{"formula": "ordered Zr0.5Hf0.5Cu", "sg": "Pmma, #51", "case": "external pressure of 4 GPa", "xc": "PBE+SOC", "remark": "doubtful: the k-mesh, or the interpolation on it, may be too coarse", "electronic density of states at the Fermi level N(EF) [states/eV per atom]": 0.905}
{"formula": "Ti3Ni3SiGe2", "sg": "P-62m, #189", "xc": "PBE", "electronic density of states at the Fermi level N(EF) [states/eV per atom]": 0.650}
{"formula": "Mg3Al4", "sg": "C2/m, #12", "case": "ε_biax = +1% in the (001) plane", "xc": "rev-vdW-DF2", "electronic density of states at the Fermi level N(EF) [states/eV per atom]": 0.387}
{"formula": "Pt2Cu2InAl", "sg": "P-6m2, #187", "xc": "PBEsol", "electronic density of states at the Fermi level N(EF) [states/eV per atom]": 0.299}
{"formula": "rocksalt AgF", "sg": "Fm-3m, #225", "xc": "PBE+D3", "electronic density of states at the Fermi level N(EF) [states/eV per atom]": 0.193, "avg. Fermi velocity vF [10⁵ m/s]": 1.469}
{"formula": "MoP", "sg": "P63/mmc", "case": "+3% biaxial strain in the (0001) plane", "xc": "r²SCAN", "electronic density of states at the Fermi level N(EF) [states/eV per atom]": 0.416, "avg. Fermi velocity vF [10⁵ m/s]": 5.937, "E_strained − E_unstrained [meV atom⁻¹]": 28.33, "mean in-plane stress σ∥ (positive = tensile) [GPa]": 9.816}
{"formula": "Ir4C", "sg": "Pm-3m", "xc": "PBE", "electronic density of states at the Fermi level N(EF) [states/eV per atom]": 1.244}
{"formula": "CaCoO2", "sg": "P4/mmm", "case": "+1.6% uniaxial strain along [100], other dimensions held", "xc": "BLYP+U", "electronic density of states at the Fermi level N(EF) [states/eV per atom]": 0.294, "avg. Fermi velocity vF [10⁵ m/s]": 3.932, "spin polarization around the Fermi energy [%]": -65.20, "highest spin magnetic moment among all atomic sites [μ_B]": 2.475}
{"formula": "Ta2WC3", "sg": "P-3m1, #164", "xc": "PBE", "electronic density of states at the Fermi level N(EF) [states/eV per atom]": 0.397}
{"formula": "Nb2SeC", "sg": "Imm2, #44", "xc": "PW91", "electronic density of states at the Fermi level N(EF) [states/eV per atom]": 0.223, "avg. Fermi velocity vF [10⁵ m/s]": 3.659}
{"formula": "CdAuP3", "sg": "C2/m, #12", "case": "ε_biax = -1% in the (010) plane", "xc": "PBEsol", "electronic density of states at the Fermi level N(EF) [states/eV per atom]": 0.220, "E_strained − E_unstrained [meV atom⁻¹]": 1.439, "mean in-plane stress σ∥ (positive = tensile) [GPa]": -1.101}
{"formula": "tetragonal perovskite SrRuO3", "sg": "I4/mcm, #140", "case": "external pressure of 5 GPa", "xc": "r²SCAN+rVV10", "electronic density of states at the Fermi level N(EF) [states/eV per atom]": 0.247, "spin polarization around the Fermi energy [%]": -98.18, "highest spin magnetic moment among all atomic sites [μ_B]": 1.427, "experimental value": "SrRuO3 (Pnma) at ambient pressure: ordered moment = 1.4 μB (for Ru, neutron powder diffraction)"}
{"formula": "ZrWC2", "sg": "P4/mmm, #123", "case": "same cell size and shape as ZrTaC2", "xc": "PBEsol", "electronic density of states at the Fermi level N(EF) [states/eV per atom]": 0.378, "avg. Fermi velocity vF [10⁵ m/s]": 7.163, "G_VRH [GPa]": 184.1, "Hill-averaged Young's modulus [GPa]": 446.6, "C11 [GPa]": 485.6, "C12 [GPa]": 197.5}
{"formula": "Pt", "case": "ε_biax = +1.2% in the (111) plane", "xc": "BLYP", "electronic density of states at the Fermi level N(EF) [states/eV per atom]": 2.223, "avg. Fermi velocity vF [10⁵ m/s]": 3.579, "E_strained − E_unstrained [meV atom⁻¹]": 2.716, "mean in-plane stress σ∥ (positive = tensile) [GPa]": 2.115}
{"formula": "HfZr2CN2", "sg": "P3m1, #156", "case": "external pressure of 4 GPa", "xc": "LDA", "electronic density of states at the Fermi level N(EF) [states/eV per atom]": 0.313}
{"formula": "BiI", "sg": "F-43m, #216", "xc": "AM05", "electronic density of states at the Fermi level N(EF) [states/eV per atom]": 1.345, "avg. Fermi velocity vF [10⁵ m/s]": 3.456}